DFT results

MACE-MPA-0 (machine-learned potential) predicts that K3LaTb2S6 in C2/m has a cell volume per atom of 27.5 Å^3/atom.
PET-OMat-S (machine-learned potential) predicts that HfN2Nb in Pmma has a cell volume per atom of 11.3 Å^3/atom.
DFT-LDA gives BaLi2Mg2Si2 in R-3m a cell volume per atom of 21.3 Å^3/atom. In experiments on BaLi2Mg2Si2 (R-3m), the volume is 22.52 Å³/atom (293 K, diffraction).
r2SCAN+rVV10 predicts that BaO3Sr2 in Immm has a cell volume per atom of 18.3 Å^3/atom.
MS1 gives Mg2S3SeSr2 in Pmm2 a cell volume per atom of 24.4 Å^3/atom.
DFT (r2SCAN) predicts that Al2AsGaP2 in P3m1 (at 1 GPa) has a cell volume per atom of 20.9 Å^3/atom.
DFT (PBEsol) predicts that AlBN2 in P-4m2 (-1% biaxial strain in the (001) plane) has a cell volume per atom of 7.9 Å^3/atom.
hybrid DFT (HSE06) gives GaRuSc in P-62m a cell volume per atom of 16.1 Å^3/atom.
hybrid DFT (HSE06) gives In5PSb4 in R3m (+3% biaxial strain in the (0001) plane) a cell volume per atom of 34.6 Å^3/atom.
LAK gives tetragonal zirconium oxide a cell volume per atom of 11.7 Å^3/atom. In the lab, it shows a volume of 11.13 Å³/atom (diffraction).
hybrid DFT (HSE06) gives Y2Ga2AlN5 in R3m a cell volume per atom of 13.8 Å^3/atom.
DFT (r2SCAN) gives Al2Ga3InSb6 in P3m1 a cell volume per atom of 30.1 Å^3/atom.
hybrid DFT (HSE06) predicts that HNa2RbTe in P4/mmm has a cell volume per atom of 27.0 Å^3/atom.
PBEsol+D3 predicts that CsH2I in Pmmn has a cell volume per atom of 29.4 Å^3/atom.
DFT (r2SCAN) predicts that Cd3HgS4 in P-43m has a cell volume per atom of 25.5 Å^3/atom.
MACE-MPA-0 (machine-learned potential) predicts that ScTiFe4 in F-43m has a cell volume per atom of 13.7 Å^3/atom.